Calculated properties

| Formula | Space group | Functional | Remark | Calculated band gap by G0W0 [eV] | experiment |
|---|---|---|---|---|---|
| MgB2C2 | Pnnm | G0W0@r2SCAN | - | 2.36 | - |
| rhombohedral Ga<sub>3</sub>AlO<sub>6</sub> | R-3 | G0W0@r2SCAN | - | 6.17 | Al0.5Ga1.5O3 (alloy, monoclinic beta, C2/m): band gap = 5.15 eV (film, XPS energy loss onset) |
| rhombohedral ZnPdF<sub>6</sub> | R-3 | G0W0@r2SCAN | - | 4.63 | - |
| SnIrSe | P21/c | G0W0@r2SCAN | - | 0.85 | - |
| RbBiTe2 | R-3m | G0W0@r2SCAN | - | 1.77 | - |
| Sm3GaO6 | Cmc21 | G0W0@r2SCAN | 4f levels left out | 5.83 | - |
| MoO<sub>3</sub>-II | P2<sub>1</sub>/m | G0W0@r2SCAN | - | 3.67 | MoO3 (Pnma): band gap = 2.9 eV |
| YAlO3 | Pnma | G0W0@r2SCAN | - | 8.38 | - |